Calculated properties

Q: What does vdW-DF2 give for skutterudite IrSb3?
A: The volume per atom is 28.7 Å3/atom.
In experiments on it, the volume is 24.73 Å³/atom (diffraction).

Task: estimate the MS2 result for KYbSiS4 (space group #4).
Answer: net magnetic moment μ 0.14 μ_B/atom